Computed values

In experiments on unstrained Cr2N (P-31m), the volume is 9.97 Å³/atom (diffraction). We ran PET-OMAD-S (machine-learned potential) on β-dichromium nitride (-0.75% biaxial strain in the (0001) plane) and found that its volume is 9.2 Å³ per atom.

We ran PBEsol on ordered Mg<sub>0.6</sub>Zn<sub>0.4</sub>O (space group R-3m) (-3% uniaxial strain along [0001]) and found that its volume is 9.3 Å³ per atom.

We ran PBEsol on the yttrium zinc carbide YZn<sub>3</sub>C<sub>2</sub> (space group P6/mmm) and found that its volume is 12.6 Å³ per atom.

Experiment gives Nb3Sn (Pm-3n) at ambient pressure a volume of 18.33 Å³/atom (diffraction). When A15 niobium-tin (at 6 GPa) is calculated with r2SCAN, the volume is 18.0 Å³ per atom.

Experimentally, Ag (Fm-3m) has a volume of 16.87 Å³/atom (diffraction). When bcc silver is calculated with r2SCAN, the volume is 17.5 Å³ per atom.

In experiments on LaAlO3 (Pm-3m), the volume is 11.08 Å³/atom (diffraction). When lanthanum aluminate (space group P3m1) is calculated with PBE+D3(BJ), the volume is 13.2 Å³ per atom.

We ran PBE on As<sub>3</sub>BIn<sub>2</sub> (space group P3m1) (+2% biaxial strain in the (0001) plane) and found that its volume is 25.0 Å³ per atom.

We ran PBE on SnZr5N8 (space group R-3m) and found that its volume is 13.8 Å³ per atom.

Experimentally, MgTe2 (Pa-3) has a volume of 28.89 Å³/atom (diffraction). When magnesium ditelluride (space group R-3m) is calculated with PBE, the volume is 33.6 Å³ per atom.

When unstrained TaSe2 (P63/mmc) is measured, the volume is 21.58 Å³/atom (diffraction). We ran LDA on 1T-tantalum diselenide (-3% biaxial strain in the (0001) plane) and found that its volume is 19.7 Å³ per atom.

We ran SevenNet-l3i5 (machine-learned potential) on GaAl7N8 (space group P3m1) (-0.75% biaxial strain in the (0001) plane) and found that its volume is 10.6 Å³ per atom.

We ran PBEsol on Sr2N (space group R-3m) and found that its volume is 28.6 Å³ per atom.

In the lab, HfO2 (P21/c) shows a volume of 11.53 Å³/atom (diffraction). We ran PBE on hafnium oxide (space group P6<sub>4</sub>22) and found that its volume is 24.9 Å³ per atom.

We ran PBE on ordered Ba<sub>0.5</sub>Sr<sub>0.5</sub>HfO<sub>3</sub> (space group P4/nbm) and found that its volume is 14.4 Å³ per atom.

When BaMg2Bi2 (P-3m1) is measured, the volume is 33.63 Å³/atom (diffraction). When intermetallic BaMg<sub>2</sub>Bi<sub>2</sub> (space group P-3m1) is calculated with PBEsol, the volume is 33.5 Å³ per atom.

We ran MACE-MPA-0 (machine-learned potential) on titanium monofluoride (space group P4<sub>2</sub>/mmc) (at 10 GPa) (remark: doubtful: it relaxed to a cell whose proportions differ from the given one's by over 8%) and found that its volume is 12.1 Å³ per atom.

When PdSe2 (Pbca) at ambient pressure is measured, the volume is 21.20 Å³/atom (diffraction). When 1T-palladium diselenide (at 3 GPa) is calculated with PW91, the volume is 19.6 Å³ per atom.

We ran r2SCAN on HfO<sub>8</sub>Si<sub>2</sub>Sn (space group Cm) and found that its volume is 10.1 Å³ per atom.

When ordered W<sub>0.5</sub>Mo<sub>0.5</sub>Se<sub>3</sub> (space group P4/mmm) is calculated with PBE, the volume is 30.2 Å³ per atom.

Measurements on unstrained KZnF3 (Pm-3m) find a volume of 13.29 Å³/atom (diffraction). When cubic perovskite potassium zinc fluoride (-0.8% uniaxial strain along [001]) is calculated with MACE-MPA-0 (machine-learned potential), the volume is 14.1 Å³ per atom.

We ran TPSS on ordered GaP<sub>0.2</sub>As<sub>0.8</sub> (space group Cm) and found that its volume is 22.7 Å³ per atom.

When the tungsten molybdenum chromium nitride WMo<sub>2</sub>CrN<sub>4</sub> (space group P-3m1) is calculated with MACE-MPA-0 (machine-learned potential), the volume is 9.7 Å³ per atom.

We ran PBEsol on In3GaTe4 (space group I-42m) and found that its volume is 29.7 Å³ per atom.

In experiments on LuTaO4 (P2/c), the volume is 11.92 Å³/atom (diffraction). We ran PBEsol on M'-lutetium tantalate and found that its volume is 11.5 Å³ per atom.

We ran PET-OMat-S (machine-learned potential) on the niobium vanadium nitride Nb<sub>4</sub>VN<sub>5</sub> (space group P-6m2) (+2% biaxial strain in the (0001) plane) and found that its volume is 11.0 Å³ per atom.

We ran PBE+D3(BJ) on lithium tetraiodoaluminate (space group P-4m2) and found that its volume is 33.2 Å³ per atom.

We ran PBEsol on the tantalum sulfide Ta<sub>2</sub>S<sub>5</sub> (space group Pbam) and found that its volume is 24.9 Å³ per atom.

When ordered BaZr<sub>0.5</sub>Ti<sub>0.5</sub>O<sub>3</sub> (space group Fm-3m) is calculated with LAK, the volume is 14.1 Å³ per atom.

We ran PBEsol on C<sub>2</sub>SiZr (space group P6<sub>3</sub>mc) and found that its volume is 13.2 Å³ per atom.

When the lutetium gallium oxide LuGaO<sub>3</sub> (space group P6<sub>3</sub>/mmc) (-2.4% uniaxial strain along [1-100]) is calculated with PBEsol, the volume is 11.6 Å³ per atom.

We ran PBE on ordered Sn<sub>0.25</sub>Ge<sub>0.75</sub>Te (space group Cm) and found that its volume is 30.2 Å³ per atom.

When CoPdNi2Si8 (space group Cm) (at 1.5 GPa) is calculated with PBEsol, the volume is 13.4 Å³ per atom.